{"formula": "monoclinic MgN4Si2Zn", "sg": "Pc, monoclinic", "xc": "PBE+D3(BJ)", "remark": "doubtful: it includes the strain energy of another functional's geometry", "enthalpy of formation [eV per atom]": -1.04}
{"formula": "Cd3SeTe2", "sg": "Cm", "xc": "PET-OMat-S (machine-learned potential)", "enthalpy of formation [eV per atom]": -0.51}
{"formula": "Ge3S2Sb6SeTe9", "case": "atomically thin sheet", "xc": "PBEsol", "enthalpy of formation [eV per atom]": -0.12}
{"formula": "NbWSe4", "sg": "C2/m", "case": "sheet, 1 layer", "xc": "rev-vdW-DF2", "enthalpy of formation [eV per atom]": -0.62}
{"formula": "cubic Li4NbTi3", "sg": "Im-3m, cubic", "xc": "PBEsol", "enthalpy of formation [eV per atom]": 0.57}
{"formula": "trigonal AuC4IrRb4", "sg": "P-3m1, trigonal", "xc": "PBE", "enthalpy of formation [eV per atom]": 0.11}
{"formula": "CPV2 MAX phase", "xc": "PBEsol", "enthalpy of formation [eV per atom]": -0.81}
{"formula": "monoclinic GeO12Si4Sn", "sg": "C2, monoclinic", "xc": "PBE", "enthalpy of formation [eV per atom]": -2.23}
{"formula": "ilmenite nickel titanate", "xc": "r2SCAN", "remark": "not the ground state; doubtful: it includes the strain energy of another functional's geometry", "enthalpy of formation [eV per atom]": -2.47, "expt.": "formation enthalpy -1202 kJ/mol, or -2.492 eV/atom (298 K, Kubaschewski's thermochemical tables)"}
{"formula": "SnGeSi4", "sg": "Imm2", "xc": "LDA", "remark": "doubtful: it includes the strain energy of another functional's geometry", "enthalpy of formation [eV per atom]": 0.11}
{"formula": "trigonal Bi2Ge2Se5", "sg": "P-3m1, trigonal", "case": "atomically thin sheet, 1-layer", "xc": "LDA", "remark": "doubtful: it includes the strain energy of another functional's geometry", "enthalpy of formation [eV per atom]": -0.27}
{"formula": "orthorhombic Ge2N2O", "sg": "Cmc21, orthorhombic", "xc": "PBE+D3", "remark": "doubtful: it includes the strain energy of another functional's geometry", "enthalpy of formation [eV per atom]": -0.51}
{"formula": "monoclinic ordered HfSe0.75S1.25", "sg": "Cm, monoclinic", "xc": "PBE+D3(BJ)", "enthalpy of formation [eV per atom]": -1.55}
{"formula": "trigonal CHfMoN", "sg": "P3m1, trigonal", "xc": "PBE", "enthalpy of formation [eV per atom]": -0.62}
{"formula": "Ga4Al2P3As3", "sg": "Cm", "xc": "SCAN", "remark": "doubtful: it includes the strain energy of another functional's geometry", "enthalpy of formation [eV per atom]": -0.49}
{"formula": "orthorhombic Pb4Pd", "sg": "Ccce, orthorhombic", "xc": "PET-MAD-S 1.6 (machine-learned potential)", "enthalpy of formation [eV per atom]": -0.16}
{"formula": "monoclinic ordered Ge0.5Si1.5C3", "sg": "Cm, monoclinic", "xc": "PBE", "enthalpy of formation [eV per atom]": 0.58}
{"formula": "alpha-PbO2-type GeO2", "sg": "Pbcn", "xc": "PBEsol", "enthalpy of formation [eV per atom]": -1.76, "expt.": "GeO2 (phase not stated): formation enthalpy -580 kJ/mol (298 K)"}
{"formula": "orthorhombic K4P3", "sg": "Cmcm, orthorhombic", "xc": "r²SCAN+D3(BJ)", "remark": "doubtful: it includes the strain energy of another functional's geometry", "enthalpy of formation [eV per atom]": -0.53}
{"formula": "HfVS4", "sg": "P2/m", "xc": "PBE+D3(BJ)", "enthalpy of formation [eV per atom]": -1.27}
{"formula": "cubic CdNa2Pb", "sg": "F-43m, cubic", "xc": "r2SCAN", "remark": "doubtful: it includes the strain energy of another functional's geometry", "enthalpy of formation [eV per atom]": -0.22}
{"formula": "monoclinic Pt3S2Se4", "sg": "C2/m, monoclinic", "case": "atomically thin sheet, 1-layer", "xc": "PET-OMAD-S (machine-learned potential)", "remark": "doubtful: it includes the strain energy of another functional's geometry", "enthalpy of formation [eV per atom]": -0.38}
{"formula": "hexagonal Pd5Sr", "sg": "P6/mmm, hexagonal", "xc": "MACE-MPA-0 (machine-learned potential)", "enthalpy of formation [eV per atom]": -0.38}
{"formula": "monoclinic BiSb3Se2Te4", "sg": "Pm, monoclinic", "case": "atomically thin sheet, 1-layer", "xc": "PBE+D3(BJ)", "enthalpy of formation [eV per atom]": -0.10}